How well do first-principles methods describe Yb4Cu2Sn5 (Pmmn)?

Volume. Calculations give 24.35 Å³/atom with DFT (r2SCAN). In the lab it is 24.60 Å³/atom (293 K, diffraction).